First-principles data

Compound & Space group & experimental value & Functional & Volume [Å³/atom] \\
\hline
Hf4CoBi2 & I4/mcm & - & DFT (r2SCAN) & 22 \\
orthorhombic BaMgSi & Pnma & BaMgSi (P4/nmm): volume 27.88 Å³/atom (diffraction) & rMS-RPBEl & 28 \\
CoRh3Te4Br4 & R3m & - & rVV10 & 26 \\
trigonal Zr$_{2}$C (dizirconium carbide) & P$\bar{3}$m1 & - & MACE-MPA-0 (machine-learned potential) & 17 \\